Simulation summary

With GFN1-xTB (tight binding), we obtain for ordered GaP0.75As0.25 (space group R3m) a volume of 23 Å³/atom.
Experimentally, Rb2S (Fm-3m) at ambient pressure has a volume of 37.31 Å³/atom (diffraction). With DFT-LDA, we obtain for antifluorite Rb2S (space group Fm-3m) (at 2 GPa) a volume of 33 Å³/atom.
With DFT (PBEsol), we obtain for ordered Mg0.5Zn0.5O (space group P-4m2) (biaxial ε∥ = -0.8%, (100) plane) a volume of 12 Å³/atom.
In experiments on unstrained SiC (F-43m), the volume is 10.35 Å³/atom (diffraction). With r2SCAN meta-GGA, we obtain for zinc-blende SiC (+1% uniaxial deformation along [110]) a volume of 10 Å³/atom.
Experiment gives GeO2 (P42/mnm) at ambient pressure a volume of 9.26 Å³/atom (diffraction). With DFT (PBE), we obtain for rutile GeO2 (space group P42/mnm) (at 6 GPa) a volume of 10 Å³/atom.
With r2SCAN meta-GGA, we obtain for Ge5Sn (space group I-4m2) a volume of 25 Å³/atom.
In the lab, Re (P63/mmc) shows a volume of 14.71 Å³/atom (diffraction). Calculations on bcc Re with PET-MAD-S 1.6 (machine-learned potential) yield a volume of 15 Å³/atom.
With PET-MAD-S 1.6 (machine-learned potential), we obtain for MgZn2O3 (space group I-4m2) a volume of 12 Å³/atom.
When Li3Sb (Fm-3m) is measured, the volume is 17.75 Å³/atom (diffraction). Calculations on cubic Li3Sb with DFT-LDA yield a volume of 16 Å³/atom.
With LAK, we obtain for ordered Rb0.5K0.5Br (space group P4/mmm) a volume of 38 Å³/atom.
Calculations on Al2PAs (space group P-4m2) with GFN1-xTB (tight binding) yield a volume of 21 Å³/atom.
Calculations on YMg2B6 (space group R-3m) with DFT (PBEsol) yield a volume of 10 Å³/atom.
When PbSe (Fm-3m) at ambient pressure is measured, the volume is 28.67 Å³/atom (298 K, diffraction). Calculations on clausthalite (PbSe) (at 2 GPa) with DFT (PBEsol) yield a volume of 27 Å³/atom.
As measured, CaCl2 (Pnnm) has a volume of 28.09 Å³/atom (diffraction). With DFT (PBEsol), we obtain for CaCl2 (space group Fm-3m) a volume of 24 Å³/atom.
Calculations on SrZnAsF (space group P4/nmm) with DFT (PBE) yield a volume of 20 Å³/atom.
With DFT (PBE), we obtain for NiCu3 (space group Pm-3m) a volume of 12 Å³/atom.